According to PET-OMat-S (machine-learned potential), HgMg2ZnTe4 [#25] has a volume of 34 Å³/atom.

According to DFT (LDA), CaHf2Pt3 [#123] has a density of states within about 0.2 eV of the Fermi level of 0.604 states/eV per atom.

According to rigid-ion Morse (force field), hexagonal Gd2O3 [P-3m1] (+1.5% biaxial strain in the (10-10) plane) has an energy relative to the unstrained cell of -0.807 meV/atom and a mean in-plane stress, positive in tension of -0.423 GPa.

At the hybrid DFT (HSE06) level, BaMgSn2O6 [#146] shows a density of 6.228 g/cm³, a mean distance to the nearest neighbour of 2.118 Å, a lattice constant a of 5.528 Å, a lattice constant c of 14.96 Å and a mean distance from the Ba site to its 6 nearest neighbours of 2.683 Å.

According to DFT (PBEsol), SrMgLiSi2 [#131] has a bulk modulus of 50 GPa.

At the DFT (r2SCAN) level, La2PdCuO6 [#148] ((0001)-plane biaxial strain: +3%) shows a volume of 13 Å³/atom.

At the DFT (PBEsol) level, V3W2Al [P4/mmm] shows a computed band gap of 0.0 eV.

According to r2SCAN+D3(BJ), InGaSTe [#156] has a computed band gap of 0.0 eV.

At the r2SCAN+rVV10 level, MgZn2Cl6 [C2/m] (-0.75% biaxial strain in the (001) plane) (remark: doubtful) shows a hole mass (harmonic mean over directions) of 1.143 m_e.

At the DFT (PBEsol) level, Cd2CrAl3O8 [R-3m] shows a mean electron effective mass of 0.32 m_e.

According to PBEsol+U, TiO2 [#194] (at 6 GPa) has a volume of 23 Å³/atom. When TiO2 (P42/mnm) at ambient pressure is measured, the volume is 10.39 Å³/atom (diffraction).

According to DFT (PBEsol), Mg3CuO4 [#65] (remark: without LO-TO splitting) has a highest zone-center phonon frequency of 549 cm-1.

According to LAK, SnSeO5 [C2/c] (remark: doubtful) has a hole mass (harmonic mean over directions) of 3.155 m_e.

At the optB88-vdW level, SrCa4Ag5 [#123] ((001)-plane biaxial strain: +1%) shows a density of states within about 0.2 eV of the Fermi level of 0.702 states/eV per atom.

According to rev-vdW-DF2, Co2CuAl4 [#12] (remark: doubtful: it includes the strain energy of another functional's geometry) has a formation energy of -0.2 eV/atom.

At the mTASK level, Mg3WN4 [#12] ((001)-plane biaxial strain: +0.5%) shows a computed band gap of 2.9 eV.

According to DFT (r2SCAN), Hf6GeAs2 [#143] has a volume of 19 Å³/atom.

According to vdW-DF, AgInTeSe [#7] (P1-type order, 50% pairs of dissimilar atoms) (remark: doubtful: it includes the strain energy of another functional's geometry) has an energy relative to the I212121 order of 4.463 meV/atom.

At the DFT (PBEsol) level, Y2Co4Si3P [P4mm] shows a net magnetic moment of 0.1 μB/atom.

According to r2SCAN+D3(BJ), CSe2 [#60] (remark: doubtful) has a mean electron effective mass of 1.11 m_e.

At the vdW-DF-cx level, Nb3CrAl2C2 [#156] shows a volume of 14 Å³/atom.

At the DFT (PBEsol) level, CoAl2 [#225] shows an elastic constant C44 of 49.67 GPa, a Poisson's ratio (Hill average) of 0.315, a longitudinal speed of sound in a polycrystal of 6.788 km/s, a transverse speed of sound in a polycrystal of 3.527 km/s and an elastic Debye temperature of 480.4 K.

According to BEEF-vdW, La2Cu2CSi2 [#12] has a density of states within about 0.2 eV of the Fermi level of 0.564 states/eV per atom.

According to TM, RhCu5 [#164] has a density of states within about 0.2 eV of the Fermi level of 0.555 states/eV per atom.

At the hybrid DFT (HSE06) level, AgZnGaSe3 [#8] (+1% uniaxial deformation along [010]) shows a volume of 25 Å³/atom.

At the DFT (PBEsol) level, NbIrCoAl [#131] shows a reflectance at 589 nm of 52.36 %, a refractive index at 589 nm of 4.512, an extinction coefficient at 589 nm of 2.739, a refractive index at 193 nm of 1.700 and an extinction coefficient at 193 nm of 2.292.

According to r2SCAN+D3(BJ), PdGeSe4 [P2/m] (+1% biaxial strain in the (100) plane) has a lattice constant a of 6.177 Å, a lattice constant b of 3.663 Å, a lattice constant c of 6.322 Å, a density of 6.082 g/cm³, a mean distance to the nearest neighbour of 2.516 Å and a shortest distance from Ge to its first shell of neighbours of 2.522 Å.

According to LMBJ, La2NiPtO6 [#12] (moments aligned in the same direction) has a largest spin moment on one atom of 1.741 μB.

At the DFT (LDA) level, CoPt2In3 [P-3m1] (remark: doubtful: it includes the strain energy of another functional's geometry) shows a formation energy of -0.2 eV/atom.

According to rev-vdW-DF2, HfZr4Se5Te5 [#156] (+3% uniaxial deformation along [1-100]) has a density of states within about 0.4 eV of the Fermi level of 0.294 states/eV per atom, an energy relative to the unstrained cell of 5.593 meV/atom and a uniaxial stress, positive in tension of 2.190 GPa.

According to hybrid DFT (HSE06), SiO2 [#141] (+1% uniaxial deformation along [100]) has a computed smallest direct gap of 7.453 eV. Experimentally, unstrained SiO2 (P42/mnm) has an optical gap of 8.75 eV (single crystal, 290 K, optical absorption threshold).

According to DFT (r2SCAN), Ag3Cu [#59] has a density of states within about 0.2 eV of the Fermi level of 0.283 states/eV per atom.